First-principles data

monoclinic HfMoS4 (Pm) by rVV10 -> electronic DOS in a window of about ±0.2 eV centered on the Fermi energy 0.613 states/eV per atom, Hill shear modulus 25.86 GPa, Hill Young's modulus E_H 66.23 GPa, Voigt-Reuss-Hill Poisson ratio ν_VRH 0.281
rhombohedral Bi2Cr3 (R-3m) by DFT (LDA) -> computed energy band gap 0.00 eV
tetragonal AgCd2Fe (P4/mmm), (001)-plane biaxial strain: +1% by DFT-PBEsol -> total magnetic moment per atom 0.62 μ_B/atom
orthorhombic ordered Mg0.25Hg0.5Zn0.25Te (Pmm2) by GW (G₀W₀@r2SCAN) -> computed E_g^dir 1.201 eV
tetragonal AgBa2CoN (P4/mmm) by DFT-HSE06 -> electronic DOS in a window of about ±0.4 eV centered on the Fermi energy 0.403 states/eV per atom
trigonal CRuTiV (P-3m1) by r2SCAN+SOC -> formation enthalpy -0.57 eV per atom
perovskite lanthanum scandate by r2SCAN+SOC -> cell volume per atom 13.3 Å3/atom [observed: volume 13.31 Å³/atom (diffraction)]
Sn2SeS3 (R-3m), +2.4% biaxial strain in the (0001) plane by DD-r2SCANH -> computed energy band gap 1.82 eV
tetragonal ordered Mg0.6Zn0.4Se (I-4m2), +1% strain applied along the [110] axis by DFT-PBEsol -> cell volume per atom 24.6 Å3/atom
monoclinic CaLiS3Y (C2/m) by DFT-PBEsol -> static dielectric constant ε_0 16.9
tetragonal AuLaY4 (P4/mmm) by DFT-HSE06 (remark: doubtful: it relaxed to a cell whose proportions differ from the given one's by over 8%) -> formation enthalpy -0.25 eV per atom
D022 VNi3 (I4/mmm), +1.5% biaxial strain in the (001) plane by DFT-r2SCAN -> cell volume per atom 11.0 Å3/atom [observed: unstrained VNi3 (I4/mmm): volume 11.31 Å³/atom (diffraction)]
tetragonal InRb2Sr (P4/mmm) by rev-vdW-DF2 -> formation enthalpy 0.13 eV per atom
orthorhombic AlGaYZn2 (F222) by r2SCAN+rVV10 -> cell volume per atom 17.8 Å3/atom
Au4CuSn (Cmmm) by DFT-PBEsol -> electronic DOS in a window of about ±0.2 eV centered on the Fermi energy 0.309 states/eV per atom, Drude ħω_p (rms average over x, y and z) 7.347 eV, ⟨ρλ⟩ (orientational average) 9.861 10⁻¹⁶ Ω m²
tetragonal AuPdZn (I4mm), +2.25% biaxial strain in (001), no Poisson relaxation by DFT-HSE06 -> lowest zone-center optical phonon frequency (negative if imaginary) 88.94 1/cm
trigonal HfS4Sn (P3m1), (0001)-plane biaxial strain: +0.75% by PBEsol on HSE06 bands + SOC (remark: doubtful) -> out-of-plane hole mobility at 300 K (normal to the strain plane) 24.35 cm2/V·s
CdZn4S3Te2 (R3m), -0.75% biaxial strain in the (11-20) plane by DFT-r2SCAN -> lowest zone-center optical phonon frequency (negative if imaginary) 27.56 1/cm
TiTa2Nb3N6 (P3m1) by DFT-r2SCAN -> electronic DOS in a window of about ±0.4 eV centered on the Fermi energy 0.281 states/eV per atom
Ti4IrCu (P4/mmm) by DFT-r2SCAN (remark: without LO-TO splitting) -> highest phonon wavenumber at q = 0 (without LO–TO splitting) 341 1/cm
orthorhombic AgO2Pd (Pmmm), same cell size and shape as AgCuO2 by PBEsol+DMFT -> maximum long-time d-shell magnetic moment in the paramagnetic phase 0.018 Bohr magnetons, highest instantaneous on-site magnetic moment of the d electrons 0.861 Bohr magnetons, quasiparticle mass renormalisation 1.013
Na2Ga2O2SSe (Pm), +1% biaxial strain in the (001) plane by DFT-r2SCAN -> strain energy 1.148 meV per atom, average in-plane normal stress (+ tensile, − compressive) 0.954 GPa
Li6AsSb (P-6m2) by PET-OMat-S (machine-learned potential) -> C44 18.04 GPa, Voigt-Reuss-Hill Poisson ratio ν_VRH 0.169, speed of sound (longitudinal, polycrystalline) 4.885 km/s, transverse sound velocity v_t of the polycrystalline aggregate 3.084 km/s, Debye temperature from elastic constants 385.8 K
tetragonal HfSiTi (P4/nmm) by RPA@r2SCAN -> formation enthalpy -0.69 eV per atom
Cs2RbScF6 (Fm-3m) by DFT-HSE06 -> computed energy band gap 8.83 eV
tetragonal Ir5Pt3 (P4/mmm) by DFT-PBEsol -> electronic DOS in a window of about ±0.2 eV centered on the Fermi energy 1.253 states/eV per atom
LiSrP (P-6m2), -2.4% biaxial strain in the (11-20) plane by DFT-r2SCAN -> strain energy 9.354 meV per atom, average in-plane normal stress (+ tensile, − compressive) -2.907 GPa
rhombohedral ordered In0.2Ga0.8P0.4As0.6 (R3m) by TASK -> hole eff. mass (directional harmonic avg.) 0.190 m₀
tetragonal Co3Ga (I4/mmm) by DFT-r2SCAN -> cell volume per atom 11.4 Å3/atom
hexagonal cadmium(II) sulfide (P6_3mc) by DFT-r2SCAN -> computed energy band gap 1.55 eV [observed: CdS (phase not stated): band gap 2.42 eV (direct, bulk)]
TaNb2Au6Pb3 (Cmmm), on the lattice of TaNb2Au6Ga3 by DFT-r2SCAN -> mean nearest-neighbour (NN) spacing 2.806 Å, avg. NN distance at the Pb site (12 neighbors) 2.963 Å
trigonal ordered LiTaSe0.5S1.5 (P3m1), -1.5% strain applied along the [1-100] axis by DFT-PBEsol -> strain energy 2.112 meV per atom, tension-positive uniaxial stress -2.873 GPa